Computed values

With DFT-PBE, we obtain for trigonal Zn3S2Se (space group #156) a lattice constant a of 3.919 Å, a lattice constant c of 9.607 Å, a density of 4.409 g/cm³, a mean distance to the nearest neighbour of 2.375 Å, a shortest distance from Se to its first shell of neighbours of 2.440 Å and a longest distance from Se to its first shell of neighbours of 2.481 Å. Calculations on orthorhombic ordered W0.5Mo0.5 (space group #65) (ε_biax = +3% in the (010) plane) with DFT (LDA) yield a lattice constant a of 3.223 Å, a lattice constant b of 4.310 Å, a lattice constant c of 4.565 Å, a density of 14.66 g/cm³, a mean distance to the nearest neighbour of 2.691 Å and a shortest distance from Mo to its first shell of neighbours of 2.691 Å. With DFT-PBEsol, we obtain for Ni3Zn3Ge2 (space group Pm) a lattice constant a of 4.433 Å, a lattice constant b of 4.204 Å, a lattice constant c of 5.361 Å, a density of 8.602 g/cm³, a mean distance to the nearest neighbour of 2.500 Å and a β of the conventional cell of 90.24 °. With DFT-PBE, we obtain for orthorhombic TaPb2ScO6 (space group #38) (ε_biax = +3% in the (100) plane) a lattice constant a of 8.021 Å, a lattice constant b of 6.025 Å, a lattice constant c of 6.129 Å, a density of 8.257 g/cm³, a mean distance to the nearest neighbour of 2.052 Å and a shortest distance from Sc to its first shell of neighbours of 2.053 Å. With DFT-PBEsol, we obtain for a sheet of W2MoS6 (+1.6% uniaxial strain in its plane, at right angles to a shortest lattice vector) a lattice constant a of 3.133 Å, a lattice constant b of 16.59 Å, a mean distance to the nearest neighbour of 2.396 Å, a height between the outermost atoms of 3.121 Å, a shortest distance from S to its first shell of neighbours of 2.393 Å and a longest distance from S to its first shell of neighbours of 2.413 Å. With PBE+D3(BJ), we obtain for hexagonal MoTaP2Cl2 (space group #187) (at 2 gigapascals) a lattice constant a of 3.068 Å, a lattice constant c of 12.36 Å, a density of 6.751 g/cm³, a mean distance to the nearest neighbour of 2.480 Å, a shortest distance from P to its first shell of neighbours of 2.449 Å and a longest distance from P to its first shell of neighbours of 2.449 Å. Calculations on orthorhombic LaAuH4 (space group #65) (at 4.5 gigapascals) with PBE+D3(BJ) yield a lattice constant a of 4.626 Å, a lattice constant b of 6.518 Å, a lattice constant c of 4.526 Å, a density of 8.273 g/cm³, a mean distance to the nearest neighbour of 1.753 Å and a mean distance from the La site to its 10 nearest neighbours of 2.407 Å. Calculations on Bi2ScAlO6 (space group P4/mmm) (at 3 GPa) with DFT-PBEsol yield a lattice constant a of 3.900 Å, a lattice constant c of 7.661 Å, a density of 8.349 g/cm³, a mean distance to the nearest neighbour of 2.051 Å, a shortest distance from Al to its first shell of neighbours of 1.794 Å and a longest distance from Al to its first shell of neighbours of 1.950 Å. Calculations on beta-SnAg8Se6 with DFT-PBE yield a lattice constant a of 8.100 Å, a lattice constant b of 7.929 Å, a lattice constant c of 11.23 Å, a density of 6.699 g/cm³, a mean distance to the nearest neighbour of 2.606 Å and a shortest distance from Ag to its first shell of neighbours of 2.559 Å. In the lab, it shows a = 7.917, b = 7.822, c = 11.045 Å (on the paper's own axes) and a density of 7.01 g/cm³ (298 K, directly measured density). Calculations on tetragonal ordered Ge2.5Si0.5N4 (space group #82) (ε_biax = -1% in the (001) plane) with DFT-r2SCAN yield a lattice constant a of 6.698 Å, a lattice constant c of 6.781 Å, a density of 5.494 g/cm³, a mean distance to the nearest neighbour of 1.800 Å, a shortest distance from N to its first shell of neighbours of 1.750 Å and a longest distance from N to its first shell of neighbours of 1.854 Å. Calculations on orthorhombic GeTi2O6 (space group #21) with DFT-PBE yield a lattice constant a of 5.702 Å, a lattice constant b of 9.760 Å, a lattice constant c of 6.221 Å, a density of 2.536 g/cm³ and a mean distance to the nearest neighbour of 1.784 Å. With DFT-PBEsol, we obtain for monoclinic SnCuAg2 (space group #11) a lattice constant a of 4.879 Å, a lattice constant b of 4.569 Å, a lattice constant c of 6.022 Å, a density of 9.846 g/cm³, a mean distance to the nearest neighbour of 2.740 Å and a β of the conventional cell of 90.15 °. With DFT-PBEsol, we obtain for tetragonal FeLiPO4 (space group #82) (spin-paired calculation) a lattice constant a of 4.295 Å, a lattice constant c of 8.828 Å, a density of 3.217 g/cm³ and a mean distance to the nearest neighbour of 1.664 Å. Measurements on FeLiPO4 (olivine, Pnma) find a density of 3.6 g/cm³ (theoretical (X-ray) density). Calculations on rhombohedral GaIn4PAs4 (space group #160) with DFT-PBEsol yield a lattice constant a of 4.217 Å, a lattice constant c of 51.70 Å, a density of 5.377 g/cm³, a mean distance to the nearest neighbour of 2.548 Å, a shortest distance from P to its first shell of neighbours of 2.362 Å and a longest distance from P to its first shell of neighbours of 2.567 Å. Calculations on orthorhombic Pt2Mn3Re3 (space group #38) with DFT-PBEsol yield a lattice constant a of 4.212 Å, a lattice constant b of 5.398 Å, a lattice constant c of 9.292 Å, a density of 17.51 g/cm³ and a mean distance to the nearest neighbour of 2.504 Å. Calculations on wurtzite CdTe ([1-100] axis strained uniaxially by -1%) with DFT-PBEsol yield a lattice constant a of 4.540 Å, a lattice constant c of 7.509 Å, a density of 5.903 g/cm³, a mean distance to the nearest neighbour of 2.794 Å, a shortest distance from Cd to its first shell of neighbours of 2.794 Å and a longest distance from Cd to its first shell of neighbours of 2.804 Å. In the lab, unstrained CdTe (P63mc) shows a = 4.57, c = 7.47 Å. In the lab, unstrained CdTe (wurtzite, P63mc) shows a density of 5.9 g/cm³ (300 K). Calculations on KCuZrS3 (space group Cmcm) (+2% biaxial strain in the (100) plane) with DFT-PBE yield a lattice constant a of 3.746 Å, a lattice constant b of 14.63 Å, a lattice constant c of 10.02 Å, a density of 3.507 g/cm³, a mean distance to the nearest neighbour of 2.519 Å and a shortest distance from S to its first shell of neighbours of 2.308 Å. In the lab, KCuZrS3 (Cmcm) shows a = 3.73, b = 13.915, c = 9.754 Å (single crystal, 113 K, single-crystal X-ray diffraction, on the paper's own axes). With DFT-PBEsol, we obtain for TaWO5 (space group Amm2) a lattice constant a of 3.831 Å, a lattice constant b of 3.819 Å, a lattice constant c of 12.93 Å, a density of 7.808 g/cm³, a mean distance to the nearest neighbour of 1.919 Å and a shortest distance from O to its first shell of neighbours of 1.877 Å. Calculations on Ta2PdS6 (space group C2/m) (+3% uniaxial strain along [010]) with PBE+D3(BJ) yield a lattice constant a of 11.49 Å, a lattice constant b of 3.343 Å, a lattice constant c of 9.794 Å, a density of 6.418 g/cm³, a mean distance to the nearest neighbour of 2.406 Å and a shortest distance from Ta to its first shell of neighbours of 2.492 Å. As measured, Ta2PdS6 (C2/m) has a = 11.787, b = 3.272, c = 9.971 Å (diffraction, on the paper's own axes). With DFT-PBEsol, we obtain for cubic ZnAu3 (space group #221) a lattice constant a of 4.021 Å, a density of 16.76 g/cm³ and a mean distance to the nearest neighbour of 2.843 Å. Calculations on MgSnZnO3 (space group P4mm) with rev-vdW-DF2 yield a lattice constant a of 3.923 Å, a lattice constant c of 12.74 Å, a density of 4.341 g/cm³ and a mean distance to the nearest neighbour of 2.047 Å. With DFT-PBE, we obtain for YMn6Sn6 (space group P6/mmm) a lattice constant a of 5.452 Å, a lattice constant c of 8.991 Å, a density of 8.113 g/cm³, a mean distance to the nearest neighbour of 2.769 Å, a shortest distance from Mn to its first shell of neighbours of 2.726 Å and a longest distance from Mn to its first shell of neighbours of 2.832 Å. In experiments on YMn6Sn6 (P6/mmm), a = 5.54, c = 9.02 Å (HfFe6Ge6-type hexagonal, 300 K, x-ray diffraction). Calculations on cubic HgKCl3 (space group #221) with DFT-r2SCAN yield a lattice constant a of 5.276 Å, a density of 3.912 g/cm³ and a mean distance to the nearest neighbour of 2.857 Å. Calculations on hexagonal Ni6MoAl (space group #187) (at 2.5 gigapascals) with DFT-PBEsol yield a lattice constant a of 4.985 Å, a lattice constant c of 4.111 Å, a density of 8.916 g/cm³, a mean distance to the nearest neighbour of 2.465 Å and a mean distance from the Al site to its 12 nearest neighbours of 2.508 Å.